DFT results

Se2S (P21), -1.2% biaxial strain in the (001) plane
functional: HSE06+D3
cell volume per atom: 29.1 Å^3/atom

wurtzite GaAs (P63mc)
functional: DFT (r2SCAN)
cell volume per atom: 22.8 Å^3/atom
experimental value: GaAs (F-43m): volume = 22.59 Å³/atom (diffraction)